First-principles data

Within HSE, a cesium-on-potassium substitution (Cs_{K}) in Ba2KO6I (R-3, rhombohedral) (1 in 4) is found to have a calculated largest gap near EF of 4.668 eV and a calculated electronic gap between occupied and empty levels of 4.668 eV. Within r2SCAN50, GaIn2PAs2 (P3m1, trigonal) is found to have a calculated largest gap near EF of 2.851 eV and a calculated electronic gap between occupied and empty levels of 2.851 eV. Within HSE, Pb6MgS7 (P-1, triclinic) is found to have a calculated largest gap near EF of 1.270 eV and a calculated electronic gap between occupied and empty levels of 1.270 eV. benitoite-type BaSi4O9 was studied in HISS, where its calculated largest gap near EF equals 7.105 eV and its calculated electronic gap between occupied and empty levels equals 7.105 eV. Within HSE, a neutral aluminum monovacancy (V_{Al}) (next to 2 As and 2 P) in Al2Ga2P3As (Pm, monoclinic) (32-atom cell) is found to have a calculated largest gap near EF of 1.520 eV and a calculated electronic gap between occupied and empty levels of 0.000 eV. A germanium-on-silver substitution (Ge_{Ag}) in delafossite silver aluminium oxide (R-3m, rhombohedral) (14.3% Ge) was studied in DSH, where its calculated largest gap near EF equals 1.448 eV, its calculated electronic gap between occupied and empty levels equals 0.000 eV, its net spin magnetization integrated over the cell equals 1 μB and its maximum local spin moment equals 0.278 μB. As measured, undoped AgAlO2 (3-layer polytype, R-3m) has a band gap of 3.2 eV (powder, diffuse reflectance). Zn2Cd3S5 (C2, monoclinic) was studied in HSE, where its calculated largest gap near EF equals 2.516 eV and its calculated electronic gap between occupied and empty levels equals 2.516 eV. Mo2W2S5Te3 (P3m1, trigonal) was studied in PBEsol0, where its calculated largest gap near EF equals 0.766 eV and its calculated electronic gap between occupied and empty levels equals 0.766 eV. A boron-on-carbon substitution (B_{C}) (site 2 of 4) in NaTCM (P-1, triclinic) (6.25% B) was studied in evGW0@r2SCAN, where its calculated largest gap near EF equals 4.250 eV and its calculated electronic gap between occupied and empty levels equals 2.823 eV. Within HSE, SnGeSi2O8 (P2/m, monoclinic) is found to have a calculated largest gap near EF of 4.576 eV and a calculated electronic gap between occupied and empty levels of 4.576 eV. Within HISS, Ni substituting for Cu in CsCu3O2 (P-3m1) (1 in 18) is found to have a calculated largest gap near EF of 3.147 eV, a calculated electronic gap between occupied and empty levels of 3.147 eV, a net spin magnetization integrated over the cell of 1 μB and a maximum local spin moment of 0.957 μB. A neutral titanium self-interstitial (Ti_{i}) in TiZr2GeO8 (C222, orthorhombic) (48-atom cell) was studied in r²SCAN, where its calculated largest gap near EF equals 1.281 eV and its calculated electronic gap between occupied and empty levels equals 0.000 eV. Cs2SCl4Br2 (I4/mmm, tetragonal) was studied in LDA, where its calculated largest gap near EF equals 1.842 eV and its calculated electronic gap between occupied and empty levels equals 1.842 eV. Within optB88-vdW, a magnesium-on-zinc substitution (Mg_{Zn}) in chalcopyrite zinc silicon diphosphide (1 in 8) (remark: doubtful) is found to have a calculated largest gap near EF of 1.396 eV. As measured, undoped ZnSiP2 (chalcopyrite, I-42d) has a band gap of 2.1 eV. Ba18K18Sb17Te (R3m, rhombohedral) was studied in HSE (remark: doubtful: the k-mesh, or the interpolation on it, may be too coarse), where its calculated largest gap near EF equals 1.115 eV. Pb2SSe (Pm) was studied in B3PW91, where its calculated largest gap near EF equals 1.302 eV and its calculated electronic gap between occupied and empty levels equals 1.302 eV. Experimentally, PbS0.5Se0.5 (alloy, Fm-3m) has a band gap of 0.33 eV (300 K). A gallium-on-silicon substitution (Ga_{Si}) (site 2 of 3) in Ge5Si3 (Pm, monoclinic) (1 in 24) was studied in HSE (remark: doubtful: the cell isn't fully relaxed), where its calculated largest gap near EF equals 0.682 eV and its calculated electronic gap between occupied and empty levels equals 0.000 eV. Within HISS, a neutral oxygen monovacancy (V_{O}) (3-fold site) in HfKO3 (C2/m, monoclinic) (40-atom cell) is found to have a calculated largest gap near EF of 3.005 eV and a calculated electronic gap between occupied and empty levels of 3.005 eV. A neutral Se vacancy (site 1 of 3) in Ga4Se3S (P-6m2) (48-atom cell) was studied in r2SCANh, where its calculated largest gap near EF equals 1.076 eV and its calculated electronic gap between occupied and empty levels equals 1.076 eV. Within DD-r2SCANH, Sb substituting for Se (site 2 of 3) in Cd2Zn4S3Se3 (Pm) (1 in 6) (remark: doubtful: the run may have ended in a false, metastable or unconverged electronic or spin state) is found to have a calculated largest gap near EF of 0.848 eV, a net spin magnetization integrated over the cell of 0.000 μB and a maximum local spin moment of 0.000 μB. A neutral selenium monovacancy (V_{Se}) in Cu2BaGeS3Se (P1, triclinic) (32-atom cell) was studied in vdW-DF2, where its calculated largest gap near EF equals 0.899 eV and its calculated electronic gap between occupied and empty levels equals 0.899 eV. Within HSE, a phosphorus-on-vanadium substitution (P_{V}) (site 1 of 3) in V3Ba2O9 (P2_1, monoclinic) (1 in 6) (remark: doubtful) is found to have a calculated largest gap near EF of 2.883 eV. A neutral antimony monovacancy (V_{Sb}) in Ca3SbBr3 (Pm-3m, cubic) (28-atom cell) was studied in HSE, where its calculated largest gap near EF equals 1.773 eV and its calculated electronic gap between occupied and empty levels equals 0.000 eV. A neutral barium monovacancy (V_{Ba}) (site 2 of 2) in PtBa6S5 (C2/m, monoclinic) (36-atom cell) was studied in r2SCAN+rVV10, where its calculated largest gap near EF equals 2.661 eV and its calculated electronic gap between occupied and empty levels equals 0.000 eV. Within HSEsol, a strontium-on-potassium substitution (Sr_{K}) in K3B6O10Br (R3m, rhombohedral) (1 in 6) is found to have a calculated largest gap near EF of 4.490 eV, a calculated electronic gap between occupied and empty levels of 1.739 eV, a net spin magnetization integrated over the cell of 1 μB and a maximum local spin moment of 0.110 μB. A phosphorus-on-nitrogen substitution (P_{N}) in pyrite-type GeN2 (1 in 16) was studied in GW (G0W0@r2SCAN), where its calculated largest gap near EF equals 2.849 eV and its calculated electronic gap between occupied and empty levels equals 2.849 eV. Within OFR2, magnesium selenate (Pnma, orthorhombic) is found to have a calculated largest gap near EF of 3.766 eV and a calculated electronic gap between occupied and empty levels of 3.766 eV. A neutral nitrogen monovacancy (V_{N}) (site 5 of 7) in Al3Ga4N7 (Cm, monoclinic) (28-atom cell) was studied in HSE, where its calculated largest gap near EF equals 2.697 eV and its calculated electronic gap between occupied and empty levels equals 0.000 eV. Within GGA-PBEsol, Zn substituting for Ag (site 2 of 2) in Ag2SbAlTe4 (I-4) (1 in 10) (remark: doubtful: the moment doesn't fit the electron count, so bands are partly filled on this k-mesh) is found to have a calculated largest gap near EF of 0.583 eV and a calculated electronic gap between occupied and empty levels of 0.000 eV. Within revPBE0, a neutral Hg-on-Cd antisite (site 1 of 3) in MgCd3Hg4Te8 (Pmm2) (32-atom cell) is found to have a calculated largest gap near EF of 1.207 eV and a calculated electronic gap between occupied and empty levels of 1.207 eV. Within GW (G0W0@HSE06), a substitutional potassium impurity at the rubidium site (4-fold site) in Rb2PdO2 (#36) (1 in 12) is found to have a calculated largest gap near EF of 3.881 eV and a calculated electronic gap between occupied and empty levels of 3.881 eV. Within HSE, Cd4Mg2S3Se3 (P2/m, monoclinic) is found to have a calculated largest gap near EF of 0.868 eV and a calculated electronic gap between occupied and empty levels of 0.868 eV.